Computed values

When In2GaAs3 in Imm2 (+1% biaxial strain in the (001) plane) is calculated with PBE, the strain-induced change in total energy is 1.147 meV/atom and the half-trace of the in-plane stress tensor (compression negative) is 0.738 GPa.
When Li2Mg3As2Se in P4/mmm is calculated with PET-OMAD-S (machine-learned potential), the bulk modulus K is 52 GPa.
We ran PBEsol on TiCu in P-6m2 (at 1.5 GPa) and found that its cell volume per atom is 14 Å3/atom. In experiments on TiCu (P4/mmm) at ambient pressure, the volume is 14.08 Å³/atom (diffraction).
We ran PET-OMat-S (machine-learned potential) on Ni3CuAl4 in P4/mmm (+3% uniaxial strain along [001], other dimensions held) and found that its strain-induced change in total energy is 5.978 meV/atom and its σ (uniaxial, tension positive) is 4.969 GPa.
When NbZrSi2O8 in I-4m2 is calculated with r2SCAN, the density of states within about 0.4 eV of the Fermi energy is 0.219 states/eV per atom.
We ran r2SCAN on ZnSnO2 in Imma (at 4 GPa) and found that its maximum first-shell bond length around tin is 2.190 Å and its ΔV/V0 is -11.30 %.
We ran PBE on L12 Pt3Mn in Pm-3m (spins alternating (001) planes) and found that its density of states within about 0.4 eV of the Fermi energy is 0.902 states/eV per atom, its largest atomic spin magnetic moment is 3.675 μB and its energy difference ΔE with respect to the ferromagnetically initialised state is 27.33 meV per Mn atom. As measured, Pt3Mn (Cu3Au type, Pm-3m) has an ordered moment of 3.64 μB (for Mn).
We ran r2SCAN on PtNiSi2 in Pmc21 (-3.6% uniaxial strain along [010]) and found that its density of states within about 0.2 eV of the Fermi energy is 0.198 states/eV per atom.
We ran PBEsol on Sr2Pd2In in C2/c (+3% biaxial strain in the (100) plane) and found that its calculated Eg is 0.0 eV.
We ran PBEsol on NbW3CrN5 in P3m1 and found that its density of states within about 0.2 eV of the Fermi energy is 0.578 states/eV per atom and its DOS spin polarization near EF is 22.17 %.
When Os3NiSb3As5 in Pm (-2% biaxial strain in the (001) plane) is calculated with r2SCAN (remark: doubtful), the density of states within about 0.4 eV of the Fermi energy is 0.245 states/eV per atom.
When V2WMoS8 in P-6m2 (+2% uniaxial strain along [1-100]) is calculated with PBE, the total magnetic moment per atom is 0.1 Bohr magnetons per atom.
When HfSiC2 in Cm is calculated with PET-OMAD-S (machine-learned potential), the min. optical phonon freq. at Γ (imag. as negative) is 55.43 1/cm.
When InAl4As4Sb in Imm2 (+1.2% uniaxial strain along [100]) is calculated with LDA, the maximum first-shell bond length around aluminum is 2.617 Å and the average Poisson strain is -0.326 %.
When MgO is calculated with rev-vdW-DF2, the hole eff. mass (directional harmonic avg.) is 0.867 mₑ.
When InGaO3 in R3c (+3% biaxial strain in the (0001) plane, other dimensions held) is calculated with PBEsol, the calculated minimum direct energy gap is 1.271 eV. In the lab, unstrained InGaO3 (β-Ga2O3 type, C2/m) shows a band gap of 3.3 eV (approximate).
When CePdGa6 in P4/mmm (-2% biaxial strain in the (100) plane) is calculated with PBEsol (remark: doubtful: the average over energy may be far from the value at the Fermi level itself, and can even change the other way), the density of states within about 0.2 eV of the Fermi energy is 0.806 states/eV per atom.
We ran PBEsol on CrNbCSi in R3m (at 3 GPa) and found that its lattice parameter a is 2.952 Å, its lattice constant c is 19.10 Å, its density ρ is 6.393 g cm⁻³, its average nearest-neighbor distance ⟨dNN⟩ is 2.153 Å, its shortest Cr nearest-neighbour distance is 1.938 Å and its maximum first-shell bond length around chromium is 1.938 Å.
When Ba3HfNb2O9 in P4/mmm is calculated with MACE-MPA-0 (machine-learned potential), the enthalpy of formation is -3.1 eV per atom.
We ran MACE-MPA-0 (machine-learned potential) on SrCaAl2O6 in P4/mmm (+1.5% uniaxial strain along [001]) and found that its cell volume per atom is 11 Å3/atom.
We ran PBEsol on LaScCO in R3m and found that its enthalpy of formation is -1.6 eV per atom.
When RbFeBr4 in P4/mmm is calculated with r2SCAN, the cell volume per atom is 36 Å3/atom.
We ran PBE on PbCaSn2O6 in I-42m and found that its electron band mass is 0.39 mₑ.
We ran PBEsol+U on CaFeSi2O6 in C2/c (-2.25% uniaxial strain along [001], other dimensions held) and found that its largest atomic spin magnetic moment is 3.667 μB.